Computed values

Formula & Symmetry & System & Method & Remark & Result & measured \\
\hline
rhombohedral ordered Mg₀.₈Zn₀.₂S & R3m, #160 & - & DD-RSH-CAM+SOC & - & calculated electronic band gap 4.86 eV & - \\
ScVO4 & P2/c & at 12 GPa & r2SCAN & doubtful: two programs disagree under PBEsol & static dielectric constant κ 22.0 & - \\
rhombohedral ScGaCO & R3̄m, #166 & - & r2SCAN & - & density 4.962 g/cm3; mean nearest-neighbour (NN) spacing 2.048 angstrom; lattice parameter along the a axis 3.289 angstrom; unit-cell parameter c 30.59 angstrom; average distance from the Ga site to its 4 nearest neighbors 2.011 angstrom & - \\
cubic NiCo & Pm3̄m, #221 & - & AM05 & - & density of electronic states g(E) within roughly 0.2 eV on either side of the Fermi level 1.831 states/eV per atom; ⟨v_F⟩ 2.140 10⁵ m/s; spin polarization near the Fermi level -79.12 %; largest atomic spin magnetic moment 1.647 μ_B & NiCo (alloy, Fm-3m): ordered moment 1.8 μB (for Co, neutron diffuse scattering) \\
orthorhombic Zr₂Ni₂Si & Immm, #71 & - & PET-OMat-S (machine-learned potential) & - & bulk modulus 150 GPa & - \\
rhombohedral Ti₃S₃Se₂Te & R3, #146 & P = 0.5 GPa & HSE06+D3(BJ) & - & density of electronic states g(E) within roughly 0.2 eV on either side of the Fermi level 0.143 states/eV per atom & - \\
orthorhombic Ti₃Pt₃GeSi₂ & Imm2, #44 & - & GLLB-SC & - & harmonic mean of the directional hole effective masses 0.693 m_0 & - \\
hexagonal Ti₆TaAlC₄ & P6̄m2, #187 & - & SOGGA & - & density of electronic states g(E) within roughly 0.4 eV on either side of the Fermi level 0.462 states/eV per atom & - \\
monoclinic TaRe₃ & P2/m, #10 & - & r2SCAN & - & atomic volume 15.5 A^3/atom & - \\
B2 NiAl & - & [110] axis strained uniaxially by -2% & r2SCAN & - & lowest optical phonon frequency at Γ (imaginary shown as negative) 301.4 cm-1 & - \\
trigonal TiAs₂O₆H₂ & P3̄, #147 & - & LDA & - & average electron effective mass 1.41 m_0 & - \\
Cu6SnWSe4S4 & Imm2 & +2.4% biaxial strain in the (010) plane & PBEsol & - & atomic volume 21.1 A^3/atom & - \\
trigonal In₃SbTe₂ & P3̄m1, #164 & - & HSE06 & - & density of electronic states g(E) within roughly 0.2 eV on either side of the Fermi level 0.253 states/eV per atom & - \\
tetragonal ordered Mg₀.₅Hg₀.₅Si₀.₅Ge₀.₅P₂ & I4̄, #82 & - & AM05 & - & calculated electronic band gap 1.38 eV & - \\
trigonal Cd₃Mn₃S₂Se₄ & P3̄m1, #164 & - & HSE06 & not the ground state & magnetic moment 1.25 μB/atom & - \\
orthorhombic Cd₆S₅Se & Pmm2, #25 & - & PBEsol & without LO-TO splitting & highest-frequency Γ mode without LO–TO splitting 290 cm-1 & - \\
monoclinic CsRbLiSb & P2₁/m, #11 & - & SevenNet-0+D3(BJ) (machine-learned potential) & doubtful: it relaxed to a cell whose proportions differ from the given one's by over 8% & VRH shear modulus G 6.03 GPa; aggregate Young's modulus Y (VRH) 15.20 GPa; isotropic Poisson ratio (VRH) 0.261; aggregate compressional wave velocity V_P 2.290 km/s; transverse acoustic velocity v_T in polycrystalline form 1.302 km/s; elastic Debye temperature θ_D 125.5 K & - \\
tetragonal TaPd₂Ni & P4/mmm, #123 & -2.4% (001) biaxial strain & vdW-DF2 & - & lowest optical phonon frequency at Γ (imaginary shown as negative) 80.27 cm-1 & - \\
monoclinic ordered CdSiAs₀.₅P₁.₅ & C2, #5 & - & GW (G0W0@HSE06) & - & calculated minimum direct band gap 1.990 eV & - \\
tetragonal TiMoWAl & P4mm, #99 & - & BEEF-vdW & without LO-TO splitting & highest-frequency Γ mode without LO–TO splitting 320 cm-1 & - \\
monoclinic In₂BiSbS₂ & Cm, #8 & - & r2SCAN+D3(BJ) & - & harmonic mean of the directional hole effective masses 0.553 m_0 & - \\
orthorhombic BaLi₂AlS₄ & I222, #23 & lattice parameters set to BaAg₂AlS₄ values & vdW-DF-C09 & - & density of electronic states g(E) within roughly 0.2 eV on either side of the Fermi level 0.936 states/eV per atom & - \\
trigonal ordered GaP₀.₅As₀.₅ & P3m1, #156 & - & HSE06 & - & calculated electronic band gap 1.70 eV & GaP0.5As0.5 (alloy, F-43m): band gap 2.05 eV \\
tetragonal K₂HgSiSe₄ & I4̄2m, #121 & - & vdW-DF2 & - & C13 9.49 GPa; C33 60.66 GPa; C44 5.67 GPa; isotropic Poisson ratio (VRH) 0.311; aggregate compressional wave velocity V_P 2.824 km/s; transverse acoustic velocity v_T in polycrystalline form 1.479 km/s & - \\